Calculated properties

Crystal, Space group, System, lab value, Theory, Remark, Result
K4HClBr2, "P2/m, no. 10", (001) plane strained biaxially by +1.5%, -, M06-SX, -, calculated energy band gap 4.95 eV
AlB2-type ZrB2, "P6/mmm, no. 191", -, formation enthalpy -76.7 kcal/mol (reference value adopted for thermochemical estimates), r2SCAN meta-GGA, -, E_f -1.07 eV/atom
K2LiAs, "R3m, no. 160", -, -, optB88-vdW, doubtful: it relaxed to a cell whose proportions differ from the given one's by over 8%, elastic modulus C13 7.64 GPa; elastic modulus C33 14.18 GPa; elastic modulus C44 10.95 GPa; Poisson's ratio ν_H in the Hill approximation 0.212; isotropic aggregate V_P 3.575 km s⁻¹; polycrystalline transverse sound velocity 2.162 km s⁻¹
MnTiF6, "Fm-3m, no. 225", -, -, r2SCAN meta-GGA, -, lowest zone-centre optic mode frequency (negative when imaginary) -37.03 cm⁻¹
LaCo2B2, I4/mmm, -2% biaxial strain in the (001) plane, "unstrained LaCo2B2 (I4/mmm): band gap 0 eV (metallic, no gap)", HSE06 hybrid DFT, -, calculated energy band gap 0.00 eV
Co2Sn3Pb, "Fmm2, no. 42", pressurized to 6 GPa, -, DFT (PBEsol), -, volume 17.5 Å³ per atom
Ba3NiO4, "I4/mmm, no. 139", -, -, r2SCAN meta-GGA, doubtful, electron effective mass m* 0.77 m₀
Cd3ZnSeTe3, R3m, -, -, DFT (PBEsol), -, harmonic average of the effective mass of holes over crystal directions 0.141 m₀; Hill-averaged shear modulus G_H 16.00 GPa; VRH-averaged elastic modulus E 42.92 GPa; elastic modulus C11 69.73 GPa; elastic modulus C12 33.29 GPa